Calculated properties

MgRh2Sb in #123 | r2SCAN meta-GGA | EFG Vzz (Sb) -0.98 ×10²¹ V/m² | ηQ(Sb) 0.00 | absolute value of eQV_zz/h at the antimony nucleus 12.8 MHz | frequency of the uppermost Sb NQR line 3.85 MHz
NbAu in #67 | r2SCAN meta-GGA | intensity reflection coefficient at 450 nm 59 % | intensity reflection coefficient at 550 nm 56 % | intensity reflection coefficient at 633 nm 60 % | intensity reflection coefficient at 650 nm 61 %
LiTa2SbO8 in #65 | r2SCAN meta-GGA | energy separation between the two highest valence bands 0.44 eV
Y3Sc2Rh3 in #63 | r2SCAN meta-GGA | Y 4d partial density of states at the Fermi level per eV per Y atom 0.87 | Sc 3d partial density of states at the Fermi level per eV per Sc atom 0.52 | Rh 4d partial density of states at the Fermi level per eV per Rh atom 0.19
Nb2CoZn3 in P63/mmc | r2SCAN meta-GGA | imaginary dielectric function ε2 (interband only) at 0.5 eV 72 | imaginary dielectric function ε2 (interband only) at 0.75 eV 52 | imaginary dielectric function ε2 (interband only) at 1 eV 43 | imaginary dielectric function ε2 (interband only) at 1.25 eV 36 | imaginary dielectric function ε2 (interband only) at 1.5 eV 30 | imaginary dielectric function ε2 (interband only) at 2 eV 23
Sr4P3 in #220 | r²SCAN+rVV10 | plasma energy ħω_p 1.71 eV | Fermi-surface rms average of vF 1.77 ×10⁵ m/s | resistivity–mean free path product (ρλ) 33.6 ×10⁻¹⁶ Ω m²
Zr4TaFe5 in #123 | r2SCAN meta-GGA | bulk modulus B 148 GPa
Bi2NiOsO8 in #2 | HSE06 hybrid DFT | calculated electronic band gap 0.19 eV
CsMgCoH6 in P312 | r2SCAN meta-GGA | V/N 13.2 Å3/atom
cubic BaPbO3 in #221 | r2SCAN meta-GGA | intensity reflection coefficient at 450 nm 15 % | intensity reflection coefficient at 550 nm 15 % | intensity reflection coefficient at 633 nm 15 % | intensity reflection coefficient at 650 nm 15 %
Na14Mn2O9 in #147 | r²SCAN+U shifted to the HSE06 gap | calculated onset–gap separation (E_onset − E_gap) 0.04 eV | absorption threshold for vertical transitions at α = 10 μm⁻¹ 4.27 eV | absorption coefficient at 589 nm from direct transitions 2.2 per μm | theoretical maximum power conversion efficiency of a 0.5 μm thick solar cell from direct absorption 21.5 %
KMn2O4 in #2 | HSE06 hybrid DFT | calculated electronic band gap 2.06 eV
SrCaVF6 in #163 | r²SCAN+U | shear modulus G 22.0 GPa | modulus of elasticity 59.2 GPa | ν 0.34 | density ρ 3.41 g/cm³ | K 60.5 GPa | universal anisotropy index A^U 1.7
Sr5Si3 in #140 | r2SCAN meta-GGA | heat of formation -0.48 eV atom⁻¹ [expt.: formation enthalpy = -350 kJ/mol (powder, 298 K, Knudsen effusion mass spectrometry and weight loss)]
ScHf2Pd4Ge4 in #71 | r2SCAN meta-GGA | real part of the dielectric function at 633 nm 6.5 | imaginary part of the relative permittivity at 633 nm 20
Sc3RuAl2 in #123 | r2SCAN meta-GGA | Sc 3d partial density of states at the Fermi level per eV per Sc atom 0.41 | Ru 4d partial density of states at the Fermi level per eV per Ru atom 0.13 | Al 3p partial density of states at the Fermi level per eV per Al atom 0.17